We ran r2SCAN+rVV10 on Pb2ZnF6 (I4/mmm, tetragonal) and found that its V/N is 13.5 A^3/atom. We ran GFN1-xTB (tight binding) on Bi2Se (I41/amd, tetragonal) and found that its V/N is 30.3 A^3/atom. In experiments on NaNbO3 (R3c), the volume is 11.93 Å³/atom (84 K, diffraction). We ran vdW-DF-cx on NaNbO3 (R3c) and found that its V/N is 12.1 A^3/atom. We ran CHGNet 0.3.0 (machine-learned potential) on NaRb3H4 (Pmmm, orthorhombic) (+0.5% uniaxial strain along [010]) and found that its V/N is 23.6 A^3/atom. We ran LDA on InGaTe2 (I4/mcm, tetragonal) (at 4 GPa, started as I4/mcm) and found that its V/N is 24.9 A^3/atom. When Ni5Ge3 (C2/c) is calculated with PBE, the V/N is 12.7 A^3/atom. When WMoS2Se2 (P-6m2, hexagonal) (+1% biaxial strain in the (0001) plane) is calculated with PBE+D3(BJ), the V/N is 18.8 A^3/atom. When Pb5Cl2Br8 (P4/n) is calculated with r2SCAN, the V/N is 30.6 A^3/atom. When In2AlN3 (P3m1, trigonal) is calculated with PBE, the V/N is 14.2 A^3/atom. When ZrSnS4 (P2/m, monoclinic) is calculated with rVV10, the V/N is 23.5 A^3/atom. Experiment gives AuMnSb (F-43m) a volume of 21.58 Å³/atom (diffraction). We ran PBEsol on AuMnSb (I-4m2) and found that its V/N is 21.1 A^3/atom. We ran PBE on AlGa5As6 (Cm) and found that its V/N is 23.9 A^3/atom. We ran rev-vdW-DF2 on MnSnCl6 (R3, rhombohedral) (+2% biaxial strain in the (0001) plane) and found that its V/N is 26.1 A^3/atom. In experiments on CdSe (P63mc), the volume is 28.05 Å³/atom (diffraction). When wurtzite CdSe is calculated with PBE, the V/N is 29.8 A^3/atom. When GeBi4Te7 (P-3m1) (+1% biaxial strain in the (0001) plane) is calculated with GFN1-xTB (tight binding), the V/N is 29.0 A^3/atom. We ran PET-MAD-S 1.6+D3(BJ) (machine-learned potential) on In8Te2Se3S3 (P3m1, trigonal) and found that its V/N is 29.6 A^3/atom. In experiments on NiSc (Pm-3m), the volume is 15.94 Å³/atom (diffraction). When NiSc (Pm-3m) is calculated with PBEsol, the V/N is 15.2 A^3/atom. Measurements on unstrained SrAu5 (P6/mmm) find a volume of 21.10 Å³/atom (diffraction). When SrAu5 (P6/mmm, hexagonal) (+1.5% uniaxial strain along [0001]) is calculated with PBE, the V/N is 22.0 A^3/atom. As measured, KBe2BO3F2 (R32) has a volume of 11.78 Å³/atom (diffraction). When KBe2BO3F2 (R32, rhombohedral) (started as C2) is calculated with PBEsol, the V/N is 11.8 A^3/atom. We ran PBEsol on TaNb3 (Fm-3m, cubic) and found that its V/N is 17.5 A^3/atom. Measurements on Rb2Cr2O7 (C2/c) find a volume of 17.69 Å³/atom (diffraction). When Rb2Cr2O7 (C2/c, monoclinic) is calculated with LDA, the V/N is 16.1 A^3/atom. When NiCu3 (R-3m) (-0.5% biaxial strain in the (0001) plane) is calculated with LDA, the V/N is 10.5 A^3/atom. When PtCu2 (P-3m1, trigonal) is calculated with EAM (force field), the V/N is 12.4 A^3/atom. We ran MACE-MPA-0 (machine-learned potential) on CdZnS2 (R3m, rhombohedral) and found that its V/N is 23.2 A^3/atom. We ran PBEsol on InAgSe (P4/mmm, tetragonal) (at 15 GPa) and found that its V/N is 21.6 A^3/atom. In experiments on SiO2 (P3221), the volume is 12.57 Å³/atom (diffraction). We ran PBE on α-quartz SiO2 (P3221) and found that its V/N is 13.4 A^3/atom. When PbSnPBi (R3m) (at 4 GPa) is calculated with PBE, the V/N is 30.4 A^3/atom. Experimentally, SnO2 (P42/mnm) has a volume of 11.97 Å³/atom (diffraction). We ran PBE on fluorite-type SnO2 (Fm-3m, cubic) and found that its V/N is 11.4 A^3/atom. When Nb2S3Se (P3m1) is calculated with GFN1-xTB (tight binding), the V/N is 16.5 A^3/atom. In experiments on MgF2 (P42/mnm), the volume is 10.88 Å³/atom (diffraction). We ran PBE+D3 on MgF2 (R-3m, rhombohedral) and found that its V/N is 11.4 A^3/atom. When Ta3W2Ru5 (P2/m, monoclinic) (at 12 GPa) is calculated with PET-OMat-S (machine-learned potential), the V/N is 15.0 A^3/atom. When WMoN2 (P3m1, trigonal) (-1.5% biaxial strain in the (0001) plane) is calculated with PET-OMat-S (machine-learned potential), the V/N is 10.0 A^3/atom.